- OsBa$_{2}$O$_{5}$ (space group Cmcm), NSP calculation: PBE density 6.55 g/cm^3, cohesive energy (E$_{coh}$) 5.48 eV atom⁻¹, total density of states (TDOS) at E$_{F}$ 0.81 per eV per atom
- FeAs$_{2}$O$_{7}$ (space group C2): r²SCAN+U (remark: the magnetic order is undecided) net spin moment 0.40 Bohr magnetons per atom
- lithium zinc thiophosphate (LiZnPS$_{4}$) (space group I4$_{1}$): r2SCAN enthalpy of formation -0.73 eV atom⁻¹
- thenardite-type cadmium orthosilicate: HSE06 calculated smallest direct gap 3.36 eV
- CuUSb$_{2}$ (space group P2$_{1}$/m): r²SCAN+rVV10 average volume per atom 23.0 Å^3/atom
- arsenic(III) oxide (As$_{2}$O$_{3}$) (space group P4$_{1}$22): r²SCAN+D4 net spin moment 0.00 Bohr magnetons per atom
- Mo$_{6}$Cs$_{2}$O$_{19}$ (space group Fm$\bar{3}$m): r2SCAN density 4.12 g/cm^3, ΔE vs. competing phases 30 meV/atom, cohesive energy (E$_{coh}$) 5.43 eV atom⁻¹
- Pb$_{2}$Na$_{2}$S$_{3}$ (space group C2/c): r²SCAN+rVV10 net spin moment 0.00 Bohr magnetons per atom
- EuZr(BO3)2 (space group R-3c): the free ion's multiplets μ$_{eff}$ (free f ion, 300 K) 7.9 μ_B
- cadmium silicon phosphide chalcopyrite: HSE06 calculated energy band gap 1.98 eV; vs lab value: band gap = 2.2 eV (chalcopyrite, 0 K)
- V$_{2}$AgS$_{4}$ (space group C2/m): r2SCAN average volume per atom 18.2 Å^3/atom
- AgCs$_{2}$Cl$_{4}$ (space group P4/mmm): HSE06 calculated smallest direct gap 1.75 eV, density 3.05 g/cm^3, ΔE vs. competing phases -12 meV/atom
- ZnAg$_{2}$Ba$_{2}$O$_{2}$Se$_{2}$ (space group Cmce): r²SCAN+rVV10 enthalpy of formation -1.64 eV atom⁻¹
- thallium iron trichloride (TlFeCl$_{3}$) (space group Cmmm): r²SCAN+U+rVV10 enthalpy of formation -1.20 eV atom⁻¹
- cesium lead bromide (CsPbBr$_{3}$) (space group Cmcm): HSEsol calculated energy band gap 3.41 eV
- PbTlF$_{3}$ (space group R3c): r²SCAN+rVV10 average volume per atom 19.1 Å^3/atom
- ScLi$_{3}$Sb$_{2}$ (space group P$\bar{3}$m1): r2SCAN density 4.34 g/cm^3, ΔE vs. competing phases 11 meV/atom, cohesive energy (E$_{coh}$) 3.17 eV atom⁻¹, total density of states (TDOS) at E$_{F}$ 0.06 per eV per atom
- Mo3Ni3Ge2P (space group P-62m): r2SCAN net spin moment 0.00 Bohr magnetons per atom
- ScYSe$_{3}$ (space group P6$_{3}$/mmc): r²SCAN+rVV10 net spin moment 0.00 Bohr magnetons per atom
- stannite-type copper magnesium tin sulfide: r2SCAN calculated smallest direct gap 0.62 eV; vs lab value: band gap = 1.6 eV
- Mg$_2$NiMnO$_4$ (space group P4/mmm, tetragonal): PBE enthalpy of formation -1.81 eV atom⁻¹
- Rb$_{2}$CdC$_{2}$O$_{6}$ (space group R$\bar{3}$m): r2SCAN net spin moment 0.00 Bohr magnetons per atom
- PbCl$_{2}$·2H$_{2}$O (space group P1), NSP calculation: r²SCAN+rVV10 enthalpy of formation -1.18 eV atom⁻¹
- rhombohedral perovskite cesium germanium triiodide: r2SCAN average volume per atom 44.7 Å^3/atom; vs lab value: volume = 42.79 Å³/atom (293 K, diffraction)
- AlZnNaN$_{2}$ (space group P2/m): r²SCANh net spin moment 0.00 Bohr magnetons per atom
- Zr$_{2}$YLa$_{2}$Si$_{4}$ (space group P2$_{1}$/c): r2SCAN net spin moment 0.18 Bohr magnetons per atom
- In$_{2}$Pd$_{3}$Tm (space group P$\bar{3}$m1): PBE density 10.59 g/cm^3, total density of states (TDOS) at E$_{F}$ 0.44 per eV per atom
- KCuMn2O6 (space group C2/m): r²SCAN+U maximum local magnetic moment 2.68 μ_B, magnetization 0.00 T, E(lowest non-FM order) − E(FM) -73 meV per magnetic atom
- AgMnF3 (space group I4/mcm, no. 140): HSE06 net spin moment 0.00 Bohr magnetons per atom
- VPO$_{5}$H (space group C2/c): r2SCAN average volume per atom 10.2 Å^3/atom
- CoKIO$_{6}$ (space group Imma): r²SCAN+U density 4.55 g/cm^3, ΔE vs. competing phases 117 meV/atom
- Be$_{6}$Ca (space group Pm$\bar{3}$m): PBE calculated energy band gap 0.00 eV